{"formula": "La2Y3Ta2O12", "sg": "C2/m, No. 12", "xc": "r2SCAN+D3(BJ)-ATM", "volume [Å³/atom]": 14}
{"formula": "PbMnF6", "sg": "R-3m", "xc": "GGA-PBEsol", "remark": "doubtful", "hole mass (harmonic mean over directions) [m_e]": 3.482}
{"formula": "HfWN2", "sg": "P-6m2, No. 187", "xc": "LDA", "remark": "doubtful: it includes the strain energy of another functional's geometry", "energy of formation [eV/atom]": -1.4}
{"formula": "TiCuZnAl", "sg": "Pmmm, No. 47", "case": "on the lattice of TiAuZnAl", "xc": "MS2", "density of states within about 0.2 eV of the Fermi level [states/eV per atom]": 0.733, "mean Fermi velocity [10⁵ m/s]": 3.635}
{"formula": "BaMgPH", "sg": "P63mc", "case": "-1% biaxial strain in the (0001) plane", "xc": "r2SCAN+D3(BJ)", "energy relative to the unstrained cell [meV/atom]": 1.666, "mean in-plane stress, positive in tension [GPa]": -1.110}
{"formula": "Cu2In2SO3", "sg": "Cm, No. 8", "xc": "r²SCAN", "lowest optical phonon at the zone centre (negative if imaginary) [cm⁻¹]": 65.65}
{"formula": "3R-MoTe2", "sg": "R3m", "xc": "r2SCAN+rVV10", "remark": "without LO-TO splitting", "top optical phonon [cm-1]": 289, "experiment": "MoTe2 (P63/mmc): highest zone-centre phonon = 290 cm⁻¹ (micro-Raman)"}
{"formula": "MgLaCu2", "sg": "Fm-3m, No. 225", "case": "+2.4% biaxial strain in the (111) plane", "xc": "HSE12s", "remark": "without LO-TO splitting", "top optical phonon [cm-1]": 219}
{"formula": "Na2Cd2SSe2", "sg": "C2/m", "xc": "PET-OMAD-S (machine-learned potential)", "lowest optical phonon at the zone centre (negative if imaginary) [cm⁻¹]": 49.91}
{"formula": "Ti2Pt2GeSi", "sg": "R3m, No. 160", "case": "-1% biaxial strain in the (0001) plane", "xc": "GGA-PBEsol", "volume [Å³/atom]": 17}
{"formula": "Bi4S5Te", "sg": "C2/m, No. 12", "xc": "GGA-PBEsol", "volume [Å³/atom]": 30}
{"formula": "Sb4Se4BrCl3", "sg": "P3m1, No. 156", "case": "-2.4% uniaxial strain along [1-100]", "xc": "r2SCAN+D3(BJ)", "lattice constant a [Å]": 7.865, "lattice constant c [Å]": 6.268, "density [g/cm³]": 4.807, "mean distance to the nearest neighbour [Å]": 2.760, "shortest distance from Sb to its first shell of neighbours [Å]": 2.710, "longest distance from Sb to its first shell of neighbours [Å]": 3.033}
{"formula": "Sn3PbGe4Si4", "sg": "P1", "xc": "vdW-DF2", "density of states within about 0.4 eV of the Fermi level [states/eV per atom]": 0.067}
{"formula": "orthorhombic zirconium(IV) molybdate", "case": "-0.8% biaxial strain in the (001) plane", "xc": "r²SCAN", "lattice constant a [Å]": 5.861, "lattice constant b [Å]": 7.282, "lattice constant c [Å]": 9.249, "density [g/cm³]": 3.459, "mean distance to the nearest neighbour [Å]": 1.782, "shortest distance from O to its first shell of neighbours [Å]": 1.692, "experiment": "ZrMo2O8 (Pmn21): a = 5.88, b = 7.316, c = 9.139 Å (295 K, time-of-flight neutron powder diffraction, on the paper's own axes); unstrained ZrMo2O8 (monoclinic, C2/c): density = 4.771 g/cm³ (powder, X-ray density, X-ray diffraction)"}
{"formula": "MgScV2N", "sg": "P4/mmm, No. 123", "xc": "GGA-PBEsol", "bulk modulus [GPa]": 151}
{"formula": "Rb2SeBr4", "sg": "I4/mmm", "case": "+1% biaxial strain in the (110) plane", "xc": "SG4", "energy relative to the unstrained cell [meV/atom]": 0.289, "mean in-plane stress, positive in tension [GPa]": 0.153}
{"formula": "Al4P3As", "sg": "Amm2, No. 38", "case": "-3% biaxial strain in the (010) plane", "xc": "r²SCAN", "longest distance from Al to its first shell of neighbours [Å]": 2.416, "strain normal to the (010) plane [%]": 2.030}
{"formula": "La4N2S3", "sg": "C2/c, No. 15", "case": "-1.5% uniaxial strain along [010]", "xc": "r²SCAN", "remark": "without LO-TO splitting", "top optical phonon [cm-1]": 542}
{"formula": "Hf2WSn3", "sg": "R-3m, No. 166", "xc": "HSE06", "lowest optical phonon at the zone centre (negative if imaginary) [cm⁻¹]": -79.92}
{"formula": "Mg2HgZn2Se5", "sg": "I-4m2, No. 119", "case": "at 1.5 GPa", "xc": "r2SCAN+D4+SOC", "calculated band gap [eV]": 1.4}
{"formula": "AlBNP", "sg": "Pmm2, No. 25", "case": "-2% biaxial strain in the (010) plane", "xc": "CHGNet 0.3.0 (machine-learned potential)", "remark": "doubtful: it relaxed to a cell whose proportions differ from the given one's by over 8%", "lowest optical phonon at the zone centre (negative if imaginary) [cm⁻¹]": 23.88}
{"formula": "Hg2GeTe4", "sg": "I-4, No. 82", "case": "+3.38% shear strain between [001] and [100]", "xc": "GGA-PBEsol", "remark": "without LO-TO splitting", "top optical phonon [cm-1]": 226}
{"formula": "Mn2Fe4Al3Sn3", "sg": "Imm2, No. 44", "xc": "r²SCAN", "volume [Å³/atom]": 17}
{"formula": "SiSn", "sg": "P63mc", "case": "-1.5% biaxial strain in the (0001) plane", "xc": "rMGGAC", "remark": "doubtful: the run may have ended in a false, metastable or unconverged electronic or spin state", "calculated band gap [eV]": 1.0}
{"formula": "SrMgIn2Al", "sg": "I-4m2, No. 119", "xc": "r²SCAN", "resistivity times mean free path, ρλ (along c) [10⁻¹⁶ Ω m²]": 56.71}
{"formula": "RuAl5", "sg": "P-62m, No. 189", "xc": "MACE-MPA-0 (machine-learned potential)", "lowest optical phonon at the zone centre (negative if imaginary) [cm⁻¹]": 121.8}
{"formula": "AgAlSn", "sg": "F-43m, No. 216", "xc": "LDA", "elastic Debye temperature [K]": 187.0}
{"formula": "CaC2N2Se2", "sg": "C2/c, No. 15", "xc": "HSE06", "calculated band gap [eV]": 4.0}
{"formula": "HfVAl6", "sg": "P4/mmm, No. 123", "xc": "r2SCAN+SOC", "volume [Å³/atom]": 16}
{"formula": "ScGaAl2N4", "sg": "Cmmm, No. 65", "case": "+2.4% uniaxial strain along [100]", "xc": "TM", "calculated band gap [eV]": 2.1}
{"formula": "Co2AlSi3", "sg": "Pn-3m", "xc": "GGA-PBEsol", "bulk modulus [GPa]": 175}
{"formula": "Na2PbGeTe4", "sg": "I-42m, No. 121", "xc": "r²SCAN", "density [g/cm³]": 5.507, "mean distance to the nearest neighbour [Å]": 2.855, "lattice constant a [Å]": 8.039, "lattice constant c [Å]": 7.804, "mean distance from Te to its nearest neighbour [Å]": 2.608}